- GaAl3B2N6 (space group P3m1): HSE06@PBE calculated band gap 5.01 eV
- ordered Hf₀.₅Zr₀.₅Se₂ (space group P2₁/m): DFT (PBE) calculated band gap 0.84 eV
- ordered Cd₀.₇₅Hg₀.₂₅S₀.₇₅Se₀.₂₅ (space group Pm): DFT (PBEsol) (remark: without LO-TO splitting) top optical phonon 287 cm-1
- magnesium monoxide (MgO) (space group Fm-3m), +2.4% biaxial strain in the (001) plane, other dimensions held: GW (G0W0 from PBEsol) calculated band gap 6.35 eV; vs experiment: unstrained MgO (Fm-3m): band gap 7.6 eV
- Se (space group Pmma): DFT (PBE) density of states within about 0.2 eV of the Fermi level 0.496 states/eV per atom
- ScInN2 (space group C2/m), +3% biaxial strain in the (001) plane, other dimensions held: DFT (PBEsol) mean distance to the nearest neighbour 2.292 Å, shortest distance from In to its first shell of neighbours 2.296 Å, longest distance from In to its first shell of neighbours 2.394 Å
- ordered In₀.₂₅Ga₀.₇₅Te₀.₅Se₀.₅ (space group P3m1), -1.5% biaxial strain in the (0001) plane: revPBE+D3(BJ) (remark: doubtful: the gap is so narrow that the bands may be crossed or inverted) calculated band gap 0.10 eV
- wurtzite lithium chloride: DFT (PBEsol) (remark: without LO-TO splitting) top optical phonon 373 cm-1; vs experiment: LiCl (Fm-3m): highest zone-centre phonon 201 cm⁻¹ (film, far-infrared transmission)
- GaVC₂ (space group P3m1): PET-OMat-S (machine-learned potential) lowest optical phonon at the zone centre (negative if imaginary) 56.90 cm⁻¹
- rock salt tin antimonide (space group Fm-3m), +2% uniaxial strain along [111], other dimensions held: DFT (PBE) mean distance to the nearest neighbour 3.111 Å, shortest distance from Sn to its first shell of neighbours 3.111 Å, longest distance from Sn to its first shell of neighbours 3.111 Å
- MnCoB₂ (space group Pmn2₁), +1.6% uniaxial strain along [100], other dimensions held: MACE-MPA-0 (machine-learned potential) energy relative to the unstrained cell 2.098 meV/atom, uniaxial stress, positive in tension 5.409 GPa
- rock-salt VC (space group Fm-3m): MS2 density of states within about 0.2 eV of the Fermi level 0.544 states/eV per atom, mean Fermi velocity 4.851 10⁵ m/s
- Sr₂AlVO₆ (space group Fm-3m): DFT (PBEsol) mean electron mass 1.18 m_e
- ordered Sn₀.₁Si₀.₉ (space group R3m): GFN1-xTB (tight binding) elastic constant C44 33.59 GPa, Poisson's ratio (Hill average) 0.287, Vickers hardness (empirical estimate) 5.873 GPa, longitudinal speed of sound in a polycrystal 6.947 km/s, transverse speed of sound in a polycrystal 3.794 km/s, elastic Debye temperature 444.1 K
- NbBi₂O₆ (space group Pbca), at 10 GPa: r2SCAN meta-GGA lattice constant a 5.320 Å, lattice constant b 5.220 Å, lattice constant c 15.77 Å, density 9.202 g/cm³, mean distance to the nearest neighbour 2.085 Å, shortest distance from Bi to its first shell of neighbours 2.251 Å; vs experiment: NbBi2O6 (Pbca): a = 5.426, b = 16.656, c = 5.428 Å (295 K, diffraction, on the paper's own axes)
- Ga₂InN₃ (space group P-3m1): DFT-LDA volume 10.3 Å³/atom
- In2Ga2SSe3 (space group P3m1), -1% biaxial strain in the (0001) plane: DFT (PBEsol) mean electron mass 0.13 m_e
- stannite-type Cu₂HgGeS₄, +2% biaxial strain in the (001) plane: r2SCAN meta-GGA volume 20.2 Å³/atom; vs experiment: unstrained Cu2HgGeS4 (I-42m): volume 19.84 Å³/atom (diffraction)
- Ca₂Sc₂CAs₂ (space group P-6m2), +2.4% uniaxial strain along [0001]: DFT (PBEsol) energy relative to the unstrained cell 3.529 meV/atom, uniaxial stress, positive in tension 2.287 GPa
- β-bismuth(I) iodide, +1.5% uniaxial strain along [100]: HSE06@PBE calculated smallest direct gap 1.267 eV; vs experiment: BiI (C2/m): band gap 0.14 eV (ARPES on cleaved)
- aluminium antimonide (AlSb) (space group Pa-3): TPSS (remark: doubtful: the gap is so narrow that the bands may be crossed or inverted) calculated smallest direct gap 0.104 eV; vs experiment: AlSb (F-43m): smallest direct gap 2.21 eV (298 K)
- RuPd₂Co₃Si₃ (space group Amm2): revTPSS (remark: doubtful: it includes the strain energy of another functional's geometry) energy of formation -0.52 eV/atom
- Nb3Ta3Al2 (space group R32): r2SCAN meta-GGA density of states within about 0.2 eV of the Fermi level 1.307 states/eV per atom
- SnPt2Se6, sheet, +0.5% biaxial strain in its plane: DFT (PBE) electron affinity 4.50 eV